Cd2AsP3 (C2, No. 5), neutral Cd interstitial, periodic cell with 24 atoms
functional: LDA
calculated occupied-unoccupied gap: 0.000 eV

rutile ruthenia
functional: PBEsol
average volume per atom: 10 Å^3/atom
experiment: volume = 10.45 Å³/atom (diffraction)

Hf4SnGeSi2O16 (P-4m2, No. 115)
functional: SevenNet-l3i5 (machine-learned potential)
heat of formation: -2.8 eV per atom

Ni3In2Bi2(001) slab (C2/m, No. 12), film thickness 15.4 Å
functional: LDA
remark: doubtful: it includes the strain energy of another functional's geometry
surface energy γ: 0.8 J/m²

HfZrSiO6 (P1, No. 1)
functional: WC
conduction-band effective mass: 0.63 m_e

In3PAsSb (Pm), neutral P-on-In antisite (site 1 of 6), 24-atom cell, from the pure elements
functional: PET-OMAD-S (machine-learned potential)
formation enthalpy: 1.5 eV

PtCuAl4 (P4/mmm, No. 123)
functional: PBE
N(E) within ~0.2 eV of E_F: 0.344 states/eV per atom
Voigt–Reuss–Hill shear modulus: 42.46 GPa
VRH Young's modulus: 112.7 GPa
second-order elastic constant C11: 166.7 GPa
second-order elastic constant C12: 69.30 GPa
second-order elastic constant C13: 85.75 GPa

Cs3La3Si2I4 (Cc, No. 9), neutral Si vacancy defect (site 1 of 2), supercell size: 24 atoms, reference: pure elements
functional: PBE
formation enthalpy: 2.1 eV